Computed values

HSE06 predicts that Al$_{3}$GaN$_{4}$ (Pm$\bar{3}$m) has a calculated band-gap energy of 3.30 eV. Experimentally, Al3GaN4 (alloy, P63mc) has a band gap of 5.2 eV (film, doped, 295 K, photoluminescence). r2SCAN gives L12 InLa$_{3}$ (111) (8.8 Å slab) a work function of 3.09 eV. HSE06@PBE predicts that the (001) surface of GaAlS3 (C2/m) (6.9 Å film) has a VBM depth below vacuum of 7.34 eV. PBEsol gives zirconium monogermanide (Fm$\bar{3}$m) a length of lattice vector a of 5.412 Å, a ρ of 6.864 g/cc, a mean nearest-neighbour distance of 2.706 Å and a minimum atomic pair distance r$_{min}$ of 2.706 Å. PBE0@PBE gives a two-dimensional crystal of δ-gallium(II) selenide (2-layer) a calculated band-gap energy of 3.03 eV. Experiment gives GaSe (P63mc) a band gap of 2.3 eV (film, 3 layers, 77 K, scanning tunnelling spectroscopy). r2SCAN predicts that GeSi$_{10}$Sn (Cm) has a heat of formation of 0.07 eV atom⁻¹. PBEsol gives Co$_{5}$Ru (100) (C2/m) (18.3 Å slab) a mean nearest-neighbour distance of 2.436 Å, a distance between the top and bottom atomic planes of the slab of 16.25 Å and a minimum atomic pair distance r$_{min}$ of 2.406 Å. r2SCAN predicts that C$_{2}$HfZr (110) (P4/mmm) (4.7 Å slab) (remark: doubtful) has a density of electronic states g(E) within roughly 0.2 eV on either side of the Fermi level of 0.066 states/eV per atom.